First-principles data

Compound & Symmetry & Method & Volume [Å³ per atom] & experiment \\
\hline
HfMoN2 & Pnma & r²SCAN & 10.8 & - \\
YFe & R3̄m, no. 166 & r²SCAN & 23.6 & - \\
ScSb₃Te₆ & P2₁/m, no. 11 & r2SCAN+rVV10 & 32.2 & - \\
Cd₂GeSiAs₄ & I4̄, no. 82 & r²SCAN & 24.6 & - \\
ZrSe₃ & P2₁/m, no. 11 & r2SCAN+rVV10 & 24.1 & volume 23.74 Å³/atom (diffraction) \\
Zr2NiAs2 & P63/mmc & r²SCAN & 17.5 & - \\
TiFeCoSi & F-43m & r²SCAN & 11.6 & - \\
SnTaSe₂ & P6̄m2, no. 187 & r²SCAN & 23.7 & - \\
Sc12Co6Sb & Im-3 & r²SCAN & 19.1 & - \\
BeFeTe₂ & P4̄m2, no. 115 & r2SCAN+rVV10 & 24.8 & - \\
Ni₅Ir₃ & Cmmm, no. 65 & PBEsol & 11.8 & - \\
Y₂ZrMoO₈ & I4̄, no. 82 & r²SCAN & 12.5 & - \\